W2SSeTe2 (P3m1), +3% biaxial strain in the (0001) plane, other dimensions held by r²SCAN+D3(BJ) => average nearest-neighbor distance 2.584 Å, minimum first-shell distance around Te 2.719 Å, maximum first-shell Te–neighbour separation r_max 2.728 Å
CaMg2AsBi (P3m1) by DFT-PBEsol (remark: doubtful) => static relative permittivity 19.1
GaAl2N3 (P3m1), +3% shear strain between [11-20] and [1-100] by DFT-PBEsol => total energy per atom referenced to zero strain 4.077 meV atom⁻¹, stress in shear 4.037 GPa
MgSnZnO₃ (#156) by DFT-r2SCAN => calculated smallest direct gap 1.370 eV
2H-CuAlO2 (P63/mmc), +2.4% biaxial strain in the (0001) plane by PBE0 => calculated smallest direct gap 4.841 eV
Sr2Zr2O5Te (I422), at 2 GPa by r²SCANh => calculated smallest direct gap 2.527 eV
GaAl2As2P (P3m1) by DFT-r2SCAN => C33 161.4 GPa, C44 42.48 GPa, isotropic Poisson ratio (VRH) 0.248, empirically estimated Vickers hardness 7.267 GPa, longitudinal wave speed cL in a polycrystal 6.129 km s⁻¹, vt (polycrystal) 3.547 km s⁻¹
NiSn₃P₄ (#121), under 4 GPa pressure by SCAN (remark: doubtful) => D(E) averaged from about 0.2 eV below to about 0.2 eV above EF 0.046 states/eV per atom
SnCdSeTe (#8) by RPBE => calculated electronic band gap 0.00 eV
Ca4NSbBr2 (I-4m2), at 1 GPa by DFT-PBEsol => a 5.762 Å, lattice constant c 12.20 Å, density 3.737 g/cm3, average nearest-neighbor distance 2.676 Å, minimum first-shell distance around Br 2.882 Å, maximum first-shell Br–neighbour separation r_max 3.111 Å
TiWO₅ (#51) by DFT-PBE (remark: doubtful) => direction-averaged hole mass mh (harmonic mean) 2.079 m₀
AlB2-type ScB₂, under 12 GPa pressure by DFT-r2SCAN => calculated electronic band gap 0.00 eV; vs experiment: ScB2 (P6/mmm) at ambient pressure: band gap = 0 eV (a metal, no gap)
BaCd₂P₂ (#164), +0.8% equibiaxial strain in (0001) by DFT-PBE => calculated smallest direct gap 0.728 eV; vs experiment: unstrained BaCd2P2 (P-3m1): band gap = 1.46 eV (powder, photoluminescence)
BaSrNiSbO₆ (#216) by DFT-PBEsol => density 6.706 g/cm3, average nearest-neighbor distance 2.127 Å, a 7.919 Å, Sb-site bond length averaged over the 6 nearest neighbours 2.008 Å
AgIn (R-3m) by PET-MAD-S 1.6 (machine-learned potential) => atomic volume 20.6 Å³ per atom
Zn₂NCl (#156), +3% equibiaxial strain in (0001) by PBE+D3(BJ) => lowest zone-center optical phonon frequency (negative if imaginary) 68.60 cm-1
Cd2MgSe3 (P3m1), +1.5% uniaxial strain along [1-100] by DFT-PBEsol => direction-averaged hole mass mh (harmonic mean) 0.236 m₀, total energy per atom referenced to zero strain 0.792 meV atom⁻¹, uniaxial stress σ (positive in tension) 0.674 GPa
In₂PBr (#160) by PBE+D3(BJ) (remark: without LO-TO splitting) => highest phonon wavenumber at q = 0 (without LO–TO splitting) 328 cm-1
GaAl₂Sb₃ (#119) by DFT-PBE => calculated electronic band gap 0.77 eV
ordered Cd₀.₅Hg₀.₅S (#115), +2% strain applied along the [110] axis by DFT-PBEsol => lowest zone-center optical phonon frequency (negative if imaginary) 34.55 cm-1
Be₃VO₄ (#221) by revPBE => atomic volume 7.7 Å³ per atom
LiBiTe₂ (#166) by DFT-r2SCAN => shear modulus (VRH average) 18.96 GPa, VRH Young's modulus 47.48 GPa, C11 64.52 GPa, C12 19.81 GPa, C13 18.25 GPa
BaGaBO₃F₂ (#176) by DFT-PBEsol => CBM effective mass 0.49 m₀
Y₂NiAlO₆ (#148) by DFT-PBEsol => atomic volume 10.2 Å³ per atom